Computed values

Formula & Symmetry & Case & Method & Remark & Result & experiment \\
\hline
RbK2ScCl6 & R-3, #148 & +1% [11-20] uniaxial strain & DFT (r2SCAN) & - & theoretical band gap 4.64 eV & - \\
BiTeS$_{2}$ & C2, no. 5 & - & rVV10 & doubtful & mean electron effective mass 0.34 electron masses & - \\
Au-Ag-In compound AuAg$_{2}$In & F222, no. 22 & - & DFT (PBEsol) & - & lattice constant a 5.829 Å; lattice constant b 5.846 Å; lattice constant c 8.340 Å; density 12.33 g/cm³; mean distance to the nearest neighbour 2.914 Å; mean distance from Ag to its 12 nearest neighbours 2.929 Å & - \\
Cu$_{2}$Ga$_{2}$STe$_{3}$ & C2, no. 5 & (001)-plane biaxial strain: +1% & DFT (r2SCAN) & - & volume 25.2 Å³ per atom & - \\
delafossite PdCoO$_{2}$ & R-3m, no. 166 & P = 2.5 GPa & DFT (r2SCAN) & - & volume 10.1 Å³ per atom & - \\
InAl4SbAs4 & R3m & - & vdW-DF3-opt1 & - & hole mass (harmonic mean over directions) 0.209 m_e & - \\
Hf$_{3}$ZrCN$_{3}$ & Pm-3m, no. 221 & (110)-plane biaxial strain: +1.6% & r2SCAN+SOC & - & density of states within about 0.2 eV of the Fermi level 0.277 states/eV per atom & - \\
Sc2CuAl & P4/mmm & - & DFT (r2SCAN) & - & resistivity times mean free path, ρλ (in the basal plane) 13.80 10⁻¹⁶ Ω m²; resistivity times mean free path, ρλ (along c) 12.65 10⁻¹⁶ Ω m² & - \\
Sc-Pt-Ni compound ScPt$_{2}$Ni & Cmmm, no. 65 & - & DFT (PBEsol) & - & volume 14.4 Å³ per atom & - \\
Hg2Zn4TeSSe4 & C2, No. 5 & shear strain of +3.6% between the [100] and [010] directions & DFT (r2SCAN) & - & lowest optical phonon at the zone centre (negative if imaginary) 21.04 cm⁻¹ & - \\
Ti5VNiPd & Pmm2 & +3% biaxial strain in the (100) plane & DFT (PBEsol) & - & volume 15.2 Å³ per atom & - \\
Pt$_{6}$Zn$_{2}$N (platinum zinc nitride) & P4/mmm, no. 123 & - & DFT-LDA & doubtful: it includes the strain energy of another functional's geometry & formation energy 0.03 eV per atom & - \\
La$_{2}$GaAl$_{2}$Ge (lanthanum gallium aluminum germanide) & P-6m2, no. 187 & ε$_{biax}$ = +1% in the (0001) plane, all other strains zero & DFT (r2SCAN) & - & mean distance to the nearest neighbour 2.802 Å; shortest distance from Ga to its first shell of neighbours 2.519 Å; longest distance from Ga to its first shell of neighbours 2.519 Å & - \\
CdZn4Se4Te & Cm & - & hybrid DFT (HSE06) & - & mean electron effective mass 0.12 electron masses & - \\
BaMoO$_{4}$ (barium molybdate) & I4$_{1}$/amd, no. 141 & - & DFT (PBEsol) & - & formation energy -2.58 eV per atom & BaMoO4 (scheelite, tetragonal, I41/a): formation enthalpy = -1550 kJ/mol, or -2.67 eV/atom (powder, 298.15 K, solution calorimetry) \\
β-tin & - & ε$_{biax}$ = +2.4% in the (100) plane, all other strains zero & DFT (PBEsol) & - & density of states within about 0.2 eV of the Fermi level 0.494 states/eV per atom; mean Fermi velocity 12.32 10⁵ m/s; Drude plasma energy (mean over directions) 8.928 eV; resistivity times mean free path, ρλ (mean over directions) 8.378 10⁻¹⁶ Ω m²; energy relative to the unstrained cell 9.634 meV/atom; mean in-plane stress, positive in tension 2.366 GPa & - \\
B$_{5}$P$_{2}$As$_{2}$Sb & R3m, no. 160 & - & DFT (PBEsol) & - & lowest optical phonon at the zone centre (negative if imaginary) 85.79 cm⁻¹; mean electronic relative permittivity 10.08; mean lattice thermal conductivity at 300 K 194.7 W/(m K); lattice thermal conductivity across the c axis at 300 K 254.1 W/(m K); mean lattice thermal conductivity at 300 K with a single isotope of each element 220.3 W/(m K); long-wavelength refractive index (mean over directions) 3.175 & - \\
SnGe$_{4}$C & Imm2, no. 44 & P = 3 GPa & DFT (r2SCAN) & without LO-TO splitting & highest zone-center phonon frequency 530 cm⁻¹ & - \\
WMoO$_{4}$ (tungsten molybdenum oxide) & Cmmm, no. 65 & uniaxially strained by -1.5% along [001] & PBEsol+DMFT & - & largest lasting moment of a d shell in the paramagnet 0.184 μB; largest instantaneous moment of a d shell 1.669 μB; mass enhancement of the quasiparticles 1.155 & - \\
Sr-Hg-In compound SrHg$_{2}$In$_{2}$ & I4/mmm, no. 139 & - & r2SCAN+rVV10 & - & theoretical band gap 0.00 eV & - \\
Hf-Ti-In compound HfTi$_{5}$In$_{2}$ & Cmmm, no. 65 & - & DFT (r2SCAN) & - & mean distance from Hf to its 12 nearest neighbours 2.988 Å & - \\
hcp Cd & P63/mmc & - & r2SCAN+D3(BJ) & doubtful: the k-mesh, or the interpolation on it, may be too coarse & density of states within about 0.2 eV of the Fermi level 0.204 states/eV per atom; mean Fermi velocity 15.02 10⁵ m/s & - \\
TlScF$_{6}$ (thallium scandium fluoride) & R-3, no. 148 & P = 5 GPa & MACE-MPA-0 (machine-learned potential) & - & lowest optical phonon at the zone centre (negative if imaginary) 74.28 cm⁻¹ & - \\
CsRbAu2Te2Se4 & C2 & +1% uniaxial strain along [100], other dimensions held & DFT (PBEsol) & doubtful & mean electronic relative permittivity 10.17; long-wavelength refractive index (mean over directions) 3.189 & - \\